Computed values

| Crystal | Symmetry | Case | Functional | Remark | Result | lab value |
|---|---|---|---|---|---|---|
| alpha-bismuth selenide | - | - | BEEF-vdW | - | isotropic shear modulus 10.3 GPa; isotropic Young's modulus 25.9 GPa; isotropic Poisson's ratio 0.254; elastic constant C11 64.1 GPa; elastic constant C12 17.6 GPa; elastic constant C13 6.9 GPa | Bi2Se3 (R-3m): Young's modulus 70 GPa (360 nm film on c-plane sapphire, nanoindentation) |
| B2 IrLu | - | - | r2SCAN+rVV10 | - | cohesive energy 7.10 eV per atom | - |
| calcite-type iron borate | - | - | B3LYP | in its own antiferromagnetic order | net moment 0.0 μB per atom | - |
| 3R-zirconium dichloride | R3m | - | r2SCAN-L | - | lattice constant a 3.399 Å; lattice constant c 20.091 Å | a = 3.38 Å (3-layer polytype) |
| CeCu2Si2 | I4/mmm | - | vdW-DF-cx | - | bulk modulus 125 GPa | bulk modulus 120 GPa |
| α-AuTi | - | - | PBEsol | - | lattice constant a 3.307 Å; lattice constant c 6.007 Å | a = 3.33 Å (TiCu type (B11), room-temperature phase) |
| cubic strontium chloride | - | - | revTPSS | - | elastic constant C33 69.4 GPa; elastic constant C44 10.0 GPa; elastic constant C66 10.0 GPa | C44 9.72 GPa |
| B1 barium selenide | - | - | r2SCAN0 | - | highest phonon at Γ with LO-TO splitting 176 cm⁻¹; LO phonon at Γ 176 cm⁻¹ | zone-centre LO phonon 156 cm⁻¹ |
| rhombohedral nickel orthotellurate | R3 | - | RPBE | - | theoretical least direct gap 0.58 eV | band gap 2.6 eV (single crystal, optical transmittance) |
| fluorite-type lutetium dihydride | Fm-3m | - | HSEsol | - | Debye temperature 401 K | Debye temperature 361 K |
| Fe2P-type Pt2Ge | - | - | r²SCAN | - | volume 15 Å³ per atom | - |
| NaLiHSiB3O8 | P21/c | - | vdW-DF2 | - | bulk modulus 60 GPa | - |
| pyrite-type zinc disulfide | - | - | r2SCAN0 | - | energy of formation -0.6 eV per atom | - |
| tetragonal Fe14Y2B | P42/mnm | - | PBE0 | - | volume 14 Å³ per atom | volume 13.54 Å³/atom (diffraction) |
| orthorhombic barium magnesium fluoride | Cmc21 | - | MS2 | - | volume 14 Å³ per atom | volume 14.53 Å³/atom (250 K, diffraction) |
| orthorhombic samarium chromite | Pnma | - | LAK | in its own antiferromagnetic order; 4f moments left out | net moment 0.0 μB per atom | - |
| TiCoSn | F-43m | - | r2SCAN0 | - | volume 18 Å³ per atom | volume 18.08 Å³/atom (diffraction) |
| fcc copper | - | - | rVV10 | - | lattice constant a 3.648 Å | a = 3.608 Å (fcc, 293 K) |
| orthorhombic HgGdCsSe3 | Cmcm | - | vdW-DF2 | in its own antiferromagnetic order | net moment 0.0 μB per atom | - |
| half-Heusler titanium nickel tin | - | - | r2SCAN0 | - | theoretical least direct gap 2.43 eV | - |
| cubic Fe2Ca3Si3O12 | Ia-3d | - | BLYP | - | volume 12 Å³ per atom | volume 10.94 Å³/atom (100 K, diffraction) |
| trigonal cesium antimony bromide | P-3m1 | structure relaxed with r2SCAN+rVV10 | CAM-B3LYP | - | theoretical band gap 4.8 eV | optical gap 2.5 eV (layered vacancy-ordered perovskite, powder, UV-vis reflectance) |
| B2 RuAl | Pm-3m | - | optB86b-vdW | - | lattice constant a 2.990 Å | a = 2.992 Å (diffraction) |
| monoclinic gallium telluride | C2/m | - | LAK | - | energy of formation -0.5 eV per atom | formation enthalpy -78.8 kJ/mol (298 K, calorimetry) |